| Crystal | Symmetry | System | Theory | Remark | Result | observed |
|---|---|---|---|---|---|---|
| barium gold gallium antimonide Ba2Au4Ga3Sb | P-4m2 | Sn_Sb, 1 in 4 | r2SCAN+SOC | - | density of states within about 0.4 eV of the Fermi level 0.446 states/eV per atom | - |
| strontium silver silicide SrAgSi | P63/mmc | - | r2SCAN+rVV10+SOC | - | density of states within about 0.4 eV of the Fermi level 0.689 states/eV per atom | - |
| Sc2NbPt9 intermetallic | P4/mmm | Ni_Pt (site 2 of 4), 1 in 18 | DFT (PBEsol) | - | density of states within about 0.4 eV of the Fermi level 0.427 states/eV per atom | - |
| L21 Co2FeAl | - | Cu_Al, 1 in 8 | OFR2 | - | density of states within about 0.4 eV of the Fermi level 0.410 states/eV per atom; spin polarisation near the Fermi level 9.00 %; net spin moment of the cell 38.56 μB; largest spin moment on one atom 2.714 μB | - |
| strontium copper phosphide SrCuP | P-6m2 | Ba_Sr, 1 in 8 | r2SCAN+SOC | - | density of states within about 0.4 eV of the Fermi level 0.204 states/eV per atom | - |
| strontium magnesium nitride Sr6Mg2N | Fm-3m | - | DFT (r2SCAN) | - | density of states within about 0.4 eV of the Fermi level 0.896 states/eV per atom | - |
| potassium tantalum lead oxide K3Ta2PbO9 | P-3m1 | Vac_K× (site 2 of 2), 30-atom cell | hybrid DFT (HSE06) | - | density of states within about 0.4 eV of the Fermi level 0.439 states/eV per atom | - |
| A15 Ti3Au | - | Zr_Au, 25% Zr | BLYP | - | density of states within about 0.4 eV of the Fermi level 1.358 states/eV per atom | - |
| YbCoIn5 | P4/mmm | - | DFT (PBEsol) | doubtful: the average over energy may be far from the value at the Fermi level itself, and can even change the other way | density of states within about 0.4 eV of the Fermi level 1.457 states/eV per atom | - |
| titanium cobalt silicide TiCoSi | P-62m | Ag_Ti, 1 in 9 | hybrid DFT (HSE06) | doubtful: the average over energy may be far from the value at the Fermi level itself, and can even change the other way | density of states within about 0.4 eV of the Fermi level 0.351 states/eV per atom | - |
| MnCu4Sn intermetallic | Cm | - | DFT (PBEsol) | - | density of states within about 0.4 eV of the Fermi level 0.291 states/eV per atom; largest spin moment on one atom 3.978 μB | MnCu4Sn (F-43m): ordered moment = 4.7 μB (for Mn, at 22 K, by neutron diffraction) |
| VRh6Al intermetallic | P4/mmm | Au_Rh (site 2 of 2), 1 in 24 | DFT (r2SCAN) | - | density of states within about 0.4 eV of the Fermi level 0.753 states/eV per atom | - |